Y2BiGaO7 (yttrium bismuth gallium oxide) in Imma by DFT-r2SCAN -> formation energy -2.56 eV per atom
Sc8In23MoS47Cl in P1 by DFT-r2SCAN -> bulk modulus 80 GPa
CsK5Mg6F18 (cesium potassium magnesium fluoride) in P4/mmm by r2SCAN+rVV10 -> formation energy -3.60 eV per atom
Sc3IrV4O16 (scandium iridium vanadium oxide) in C2/m by r2SCAN+U -> density 4.26 g/cm³, energy above competing phases 29 meV/atom
CuZn2Al in Pmm2, (100) surface by DFT-r2SCAN -> surface energy 0.64 J/m²
LaTaO4 in Cmc21 by DFT-r2SCAN -> volume 13.7 Å³ per atom [lab value: volume = 13.61 Å³/atom (diffraction)]
HfHgB (hafnium mercury boride) in P-3m1 by DFT-r2SCAN -> net magnetic moment 0.00 μB per atom
Lu2Hf3 in P21/m by DFT-r2SCAN -> density 12.04 g/cm³, energy above competing phases 51 meV/atom, cohesive energy 5.50 eV/atom, states at Fermi level 0.95 per eV per atom
Th2Tc3CoSi4 (thorium technetium cobalt silicide) in Ibam by DFT-r2SCAN -> volume 17.2 Å³ per atom
Ca2Zr10Sb2N5 in I-4m2 by DFT-r2SCAN -> computed band gap 0.00 eV
Mg29Hf6BiN4 (magnesium hafnium bismuth nitride) in P3m1 by DFT-r2SCAN -> formation energy -0.38 eV per atom
B33 TiNi in Cmcm, (130) slab, no spin by DFT-r2SCAN -> surface energy 2.32 J/m²
Sr3MoO6 (strontium molybdenum oxide) in P2_1/c by DFT-r2SCAN -> shear modulus 52 GPa, Young's modulus 136 GPa
Sr3NiCu2 intermetallic in Cmcm by DFT-PBEsol -> density 4.75 g/cm³, energy above competing phases 55 meV/atom, states at Fermi level 0.52 per eV per atom
Ce2AlN3 (cerium aluminum nitride) in C2/c by DFT-r2SCAN -> shear modulus 71 GPa, Young's modulus 180 GPa
TaWB2 (tantalum tungsten boride) in P2_1/m, (21-1) slab by DFT-r2SCAN (remark: on (21−1), next to Ta and W, at a higher saddle than the lowest, with the bond at 1.23 Å) -> transition-state energy for splitting N2 in r2SCAN 0.45 eV